DFT results

Formula & Symmetry & Case & Functional & Remark & Result & measured \\
\hline
wurtzite GaAs & - & - & r²SCAN & - & unit-cell edge length a 3.993 angstrom; cell parameter along the c axis 6.589 angstrom; ρ 5.279 g/cc; mean nearest-neighbour distance 2.451 angstrom; average distance from As to its 4 nearest neighbors 2.454 angstrom & a = 3.989, c = 6.564 Å (powder); GaAs (sphalerite, F-43m): density 5318 kg/m³ \\
tetragonal NdMnGe & No. 129 & - & GGA-PBEsol & not the ground state & unit-cell edge length a 3.966 angstrom; cell parameter along the c axis 7.255 angstrom; ρ 7.909 g/cc; mean nearest-neighbour distance 2.626 angstrom; average distance from Mn to its 4 nearest neighbors 2.451 angstrom & a = 4.173 Å \\
MoP & P63/mmc & - & r²SCAN & - & unit-cell edge length a 3.229 angstrom; cell parameter along the c axis 6.399 angstrom; ρ 7.295 g/cc; mean nearest-neighbour distance 2.457 angstrom; average distance from Mo to its 6 nearest neighbors 2.457 angstrom & MoP (hexagonal, P-6m2): density 7.34 g/cm³ (298 K) \\
tetrataenite (NiFe) & - & - & GGA-PBEsol & - & unit-cell edge length a 2.468 angstrom; cell parameter along the c axis 3.533 angstrom; ρ 8.838 g/cc; mean nearest-neighbour distance 2.468 angstrom; average distance from Fe to its 12 nearest neighbors 2.478 angstrom & a = 2.533, c = 3.582 Å (tetrataenite, tetraauricupride type, primitive tetragonal cell, Z=1); NiFe (tetrataenite, P4/mmm): density 8.28 g/cm³ \\
tetragonal HoTiGe & No. 129 & - & GGA-PBEsol & - & unit-cell edge length a 4.016 angstrom; cell parameter along the c axis 7.602 angstrom; ρ 7.730 g/cc; mean nearest-neighbour distance 2.790 angstrom; average distance from Ho to its 9 nearest neighbors 3.120 angstrom & a = 4.018, c = 7.556 Å (powder X-ray diffraction) \\
rock-salt SnTe & - & - & r²SCAN & - & unit-cell edge length a 6.372 angstrom; ρ 6.324 g/cc; mean nearest-neighbour distance 3.186 angstrom; average distance from Sn to its 6 nearest neighbors 3.186 angstrom & a = 6.31 Å (rocksalt), density 6.45 g/cm³ (cubic) \\
tetragonal AgGaSe2 & No. 115 & - & HSE & - & unit-cell edge length a 3.969 angstrom; cell parameter along the c axis 6.367 angstrom; ρ 5.554 g/cc; mean nearest-neighbour distance 2.494 angstrom; average distance from Se to its 4 nearest neighbors 2.548 angstrom & AgGaSe2 (chalcopyrite, I-42d): density 5.7 g/cm³ (298 K) \\
B19 TiAu martensite & - & - & GGA-PBEsol & - & unit-cell edge length a 4.602 angstrom; lattice parameter b 2.865 angstrom; cell parameter along the c axis 4.925 angstrom; ρ 12.52 g/cc; mean nearest-neighbour distance 2.793 angstrom; average distance from Ti to its 12 nearest neighbors 2.847 angstrom & a = 4.6, b = 2.93, c = 4.85 Å (powder, X-ray diffraction, on the paper's own axes) \\
SnHgSe2 & - & sheet, two layers, turned 180°, Se over Sn & r²SCAN+D3(BJ) & - & unit-cell edge length a 4.212 angstrom; mean nearest-neighbour distance 2.674 angstrom; vertical distance between the top and bottom atoms 13.16 angstrom; center-to-center interlayer distance 8.105 angstrom & - \\
SrMg2P2 & I4/mmm & - & HSE & - & unit-cell edge length a 4.147 angstrom; cell parameter along the c axis 13.10 angstrom; ρ 2.921 g/cc; mean nearest-neighbour distance 2.738 angstrom; average distance from P to its 4 nearest neighbors 2.568 angstrom & - \\
monoclinic Mg2Co2Ga3 & No. 12 & - & r²SCAN & - & unit-cell edge length a 9.360 angstrom; lattice parameter b 3.726 angstrom; cell parameter along the c axis 6.635 angstrom; ρ 5.887 g/cc; mean nearest-neighbour distance 2.446 angstrom; interaxial angle β in the conventional cell 113.7 ° & - \\
hexagonal FrZnAs & No. 187 & - & r²SCAN & - & unit-cell edge length a 4.262 angstrom; cell parameter along the c axis 6.053 angstrom; ρ 6.337 g/cc; mean nearest-neighbour distance 2.940 angstrom; average distance from Zn to its 3 nearest neighbors 2.460 angstrom & - \\